Simulation summary

When Ag2SnGeS4 [Pmn21] is calculated with DFT (r2SCAN), the band gap at 300 K in r2SCAN is 1.42 eV.
We ran DFT (r2SCAN) on tetragonal Pt4SeS3 [P-4m2, tetragonal] and found that its band gap at 300 K in r2SCAN is 0.53 eV.
When wurtzite-stannite Cu2HgGeS4 [Pmn2_1, orthorhombic] is calculated with DFT (r2SCAN), the band gap at 300 K in r2SCAN is 0.27 eV. In experiments on it, the band gap is 1.6 eV (high-temperature orthorhombic).
We ran DFT (r2SCAN) on orthorhombic SrAl2S4 (strontium aluminum sulfide) [Cccm, orthorhombic] and found that its band gap at 300 K in r2SCAN is 4.03 eV.
We ran DFT (r2SCAN) on chalcopyrite ZnSiP2 [I-42d, tetragonal] and found that its band gap at 300 K in r2SCAN is 1.43 eV. As measured, it has a band gap of 2.1 eV (chalcopyrite).
When YSc3O6 [P21/m] is calculated with DFT (r2SCAN), the band gap at 300 K in r2SCAN is 2.78 eV.
We ran DFT (r2SCAN) on SrAl2O4 [P21] and found that its band gap at 300 K in r2SCAN is 4.01 eV. In experiments on SrAl2O4 (P21), the optical gap is 6.5 eV (onset of fundamental absorption in VUV spectra).